Simulation summary

Task: estimate the HSE06@PBE result for the Hf1 O2(100) surface in P42/nmc (t_film = 5.4 Å).
Answer: calculated E_gap 4.29 eV
In experiments on bulk Hf1 O2 (phase not stated), the band gap is 5.6 eV.

Q: What does GLLB-SC give for Ga2PAs in P3m1?
A: The calculated E_gap is 1.60 eV.
In experiments on Ga2PAs (alloy, F-43m), the band gap is 2.0 eV (300 K).

Task: estimate the DFT-PBEsol result for the Au2 Ba1 Mn1(110) surface in P4/mmm (t_film = 9.7 Å).
Answer: calculated E_gap 0.00 eV

Q: What does HSE06@PBE give for Ag2 Li1 Na1 O2 in C2/c?
A: The calculated E_gap is 2.07 eV.

Task: estimate the HSE06@PBE result for the Al1 In1 P1 Sb1(11-20) surface in R3m (t_film = 6.4 Å).
Answer: calculated E_gap 0.99 eV

Q: What does rVV10 give for Ag in Fm-3m?
A: The calculated E_gap is 0.00 eV.
Experimentally, it has a band gap of 0 eV (a metal, no gap).

Q: What does HSEsol give for the rutile TiO2(100) surface (t_film = 4.6 Å)?
A: The calculated E_gap is 4.91 eV.
When bulk TiO2 (rutile, P42/mnm) is measured, the band gap is 2.9 eV (indirect).

Task: estimate the DFT-HSE06 result for the Al2 Ga1 Sb3(11-20) surface in P3m1 (t_film = 8.7 Å).
Answer: calculated E_gap 1.19 eV